{"formula": "ordered MoSSe0.25Te0.75", "sg": "P3m1", "xc": "revPBE", "remark": "doubtful: it includes the strain energy of another functional's geometry", "formation energy per atom [eV atom⁻¹]": -0.51}
{"formula": "C3 Nb2 Ta1", "sg": "P-6m2", "case": "under biaxial strain of -1.2% in the (0001) plane", "xc": "DFT (PBEsol)", "lattice parameter a [Å]": 3.641, "cell length c [Å]": 13.22, "calculated density [g cm⁻³]": 8.812, "average nearest-neighbor distance ⟨d_NN⟩ [Å]": 2.102, "shortest Nb–X distance (X in the first shell) [Å]": 2.102, "longest center-to-vertex distance in the Nb coordination polyhedron [Å]": 2.212}
{"formula": "CPb2O6", "sg": "C2", "xc": "GW (G0W0 from PBE)", "theoretical E_g (direct) [eV]": 0.831}
{"formula": "Sr2GaSbO6", "sg": "Fm-3m", "case": "+2% biaxial strain in the (110) plane", "xc": "DFT (PBEsol)", "remark": "doubtful", "harmonic average of the effective mass of holes over crystal directions [m0]": 0.980}
{"formula": "S2 Sn1 Te2 W1", "sg": "P3m1", "xc": "DFT-LDA", "electronic DOS in a window of about ±0.2 eV centered on the Fermi energy [states/eV per atom]": 0.557}
{"formula": "Ag5 In3 Se4", "sg": "Cm", "xc": "AM05", "remark": "doubtful: it includes the strain energy of another functional's geometry", "formation energy per atom [eV atom⁻¹]": -0.06}
{"formula": "Al6 Cu2 Ir1", "sg": "P2/m", "xc": "PET-OMAD-S (machine-learned potential)", "remark": "without LO-TO splitting", "top zone-centre optical mode [cm^-1]": 394}
{"formula": "LaYO3 (lanthanum yttrium oxide)", "sg": "P3m1", "xc": "DFT-LDA", "V/N [Å³ per atom]": 14.3}
{"formula": "Cr3Tl2Se6O18", "sg": "P1", "xc": "PBE+U", "largest local spin magnetic moment μ_spin [Bohr magnetons]": 3.710}
{"formula": "EuGe2-type calcium disilicide", "experiment": "CaSi2 (layered Zintl phase, R-3m): highest zone-centre phonon 415 cm⁻¹ (powder, Raman spectroscopy)", "xc": "DFT (r2SCAN)", "remark": "doubtful: differences from other cells or methods may come from unequal k-meshes, smearings or other settings; without LO-TO splitting", "top zone-centre optical mode [cm^-1]": 439}
{"formula": "Au1 Zn2", "sg": "I4/mmm", "case": "+2.25% [110] uniaxial strain, lateral dimensions fixed", "xc": "revPBE", "theoretical VBM–CBM gap [eV]": 0.00}
{"formula": "beta-cobalt", "case": "collinear AFM, moments changing sign from one (111) plane to the next", "experiment": "Co (cubic close-packed (fcc), nanocrystalline, Fm-3m): ordered moment 1.8 μB (film, 21.6 nm, for Co, 300 K, SQUID magnetometry)", "xc": "MS2", "electronic DOS in a window of about ±0.4 eV centered on the Fermi energy [states/eV per atom]": 1.057, "largest local spin magnetic moment μ_spin [Bohr magnetons]": 1.247}
{"formula": "rock-salt barium sulfide", "experiment": "volume 32.58 Å³/atom (diffraction)", "xc": "MACE-MPA-0 (machine-learned potential)", "V/N [Å³ per atom]": 33.8}
{"formula": "ordered LaNiGa1.5Al0.5", "sg": "Amm2", "xc": "MACE-MPA-0 (machine-learned potential)", "formation energy per atom [eV atom⁻¹]": -0.60}
{"formula": "Al1 Ga1 O4 Zn1", "sg": "Imma", "case": "+1% (001) biaxial strain, out-of-plane dimension fixed", "xc": "DFT (PBEsol)", "energy relative to the unstrained structure [meV atom⁻¹]": 2.381, "mean biaxial stress (tension positive) [GPa]": 4.097}
{"formula": "ordered Ta0.5Nb0.5C", "sg": "R-3m", "case": "under biaxial strain of +3.6% in the (0001) plane", "xc": "DFT (PBEsol)", "lattice parameter a [Å]": 3.256, "cell length c [Å]": 15.01, "calculated density [g cm⁻³]": 10.77, "average nearest-neighbor distance ⟨d_NN⟩ [Å]": 2.254, "shortest Nb–X distance (X in the first shell) [Å]": 2.267, "longest center-to-vertex distance in the Nb coordination polyhedron [Å]": 2.267}
{"formula": "ordered W0.75Mo0.25O3", "sg": "P4mm", "case": "under biaxial strain of -2% in the (001) plane", "xc": "DFT (PBEsol)", "V/N [Å³ per atom]": 13.7}
{"formula": "Hf1 S5 Se1 Sn2", "case": "2D form, under an in-plane biaxial strain of +1.5%", "xc": "DFT (r2SCAN)", "energy relative to the unstrained structure [meV atom⁻¹]": 4.770, "mean in-plane stress (σ_xx + σ_yy)/2 (negative in compression) [N/m]": 1.314}
{"formula": "ordered In0.5Ga0.5N", "sg": "P3m1", "case": "strained +1.2% in shear between [0001] and [1-100]", "xc": "DFT-LDA", "frequency of the lowest Γ-point optical mode (negative values denote imaginary frequencies) [cm^-1]": 106.0}
{"formula": "Al1 Hf1 Lu1 O5", "sg": "Amm2", "case": "at p = 4 GPa", "xc": "MACE-MPA-0 (machine-learned potential)", "V/N [Å³ per atom]": 12.9}
{"formula": "C3 Nb2 W1", "sg": "P-3m1", "case": "+2% (0001) biaxial strain, out-of-plane dimension fixed", "xc": "DFT (PBEsol)", "electronic DOS in a window of about ±0.2 eV centered on the Fermi energy [states/eV per atom]": 0.426}
{"formula": "Na2 O2 Pt1", "sg": "Immm", "case": "under biaxial strain of -2.4% in the (001) plane", "xc": "DFT (PBE)", "frequency of the lowest Γ-point optical mode (negative values denote imaginary frequencies) [cm^-1]": 116.2}
{"formula": "AlTaO4", "sg": "P2/c", "experiment": "AlTaO4 (C2/m): volume 11.73 Å³/atom (diffraction)", "xc": "MACE-MPA-0 (machine-learned potential)", "V/N [Å³ per atom]": 10.4}
{"formula": "In1 N2 Y1", "sg": "R-3m", "xc": "GW (G0W0 from PBE)", "theoretical E_g (direct) [eV]": 2.307}
{"formula": "Ba3SnS5", "sg": "I4/mcm", "case": "+1% biaxial strain in the (001) plane", "xc": "DFT (PBEsol)", "average electron effective mass [m0]": 0.65}
{"formula": "Nb3 Ti5", "sg": "Pm", "xc": "DFT (PBEsol)", "remark": "doubtful: it includes the strain energy of another functional's geometry", "formation energy per atom [eV atom⁻¹]": 0.10}
{"formula": "Mo3ReS8", "sg": "P-6m2", "case": "-3% biaxial strain in the (0001) plane", "xc": "PBE+D3(BJ)", "electronic DOS in a window of about ±0.4 eV centered on the Fermi energy [states/eV per atom]": 0.211, "largest local spin magnetic moment μ_spin [Bohr magnetons]": 0.000, "energy relative to the unstrained structure [meV atom⁻¹]": 21.94, "mean biaxial stress (tension positive) [GPa]": -7.315}
{"formula": "wurtzite cadmium selenide", "sg": "P63mc", "experiment": "shear modulus 15.29 GPa (polycrystal, 295 K, from pulse-echo speeds of sound), Young's modulus 41 GPa (polycrystal, 298 K), Poisson's ratio 0.37, longitudinal speed of sound 3.86 km/s (300 K), transverse speed of sound 1.54 km/s (single crystal, 300 K, piezoelectrically active shear mode)", "xc": "PBE+D3(BJ)", "arithmetic mean of the Voigt and Reuss shear moduli [GPa]": 13.36, "VRH-averaged elastic modulus E [GPa]": 36.80, "ΔE relative to the B1 phase [meV atom⁻¹]": -52.65, "Poisson's ratio ν_H in the Hill approximation": 0.377, "speed of sound (longitudinal, polycrystalline) [km/s]": 3.489, "shear sound speed (polycrystalline) [km/s]": 1.550}
{"formula": "matlockite-type SrFCl", "sg": "P4/nmm", "xc": "DFT (r2SCAN)", "frequency of the lowest Γ-point optical mode (negative values denote imaginary frequencies) [cm^-1]": 108.2}
{"formula": "N6 Ta1 W5", "sg": "C2/m", "xc": "DFT-LDA", "electronic DOS in a window of about ±0.4 eV centered on the Fermi energy [states/eV per atom]": 0.379}
{"formula": "As1 Ga3 Sb2", "sg": "I-4m2", "xc": "PET-MAD-S 1.6 (machine-learned potential)", "formation energy per atom [eV atom⁻¹]": -0.28}
{"formula": "ordered Sn0.375Si0.125Ge0.5", "sg": "P3m1", "case": "under biaxial strain of -1.2% in the (11-20) plane", "xc": "PBE0", "remark": "doubtful: the step to a band edge, which was taken from another method's bands, may not hold here", "theoretical E_g (direct) [eV]": 0.826}